DFT results

Crystal; Space group; experiment; Method; Logarithmic volume derivative of the magnetic moment; Inverse volume compressibility [GPa]
gadolinium orthoferrite perovskite; -; bulk modulus 182.9 GPa (orthorhombic perovskite, single crystal, high-pressure single-crystal X-ray diffraction); r2SCAN+U; 0.06; 191
titanium monofluoride; R-3m; -; r2SCAN+U+rVV10; 1.22; 50.3
Zr3Mn7Fe2; R-3m; -; DFT (r2SCAN); 1.46; 89.5
CrFe3Sb4; P-3m1; -; DFT (r2SCAN); 0.93; 76.4
Ti10Sn6Si; P-31m; -; DFT (r2SCAN); 6.52; 117
Mn2Al3; P4_132; -; DFT (r2SCAN); 2.04; 83.9
VMnP; P-62m; -; DFT (r2SCAN); 2.58; 162
La2Co2Cu; Immm; -; DFT (r2SCAN); 1.53; 71.1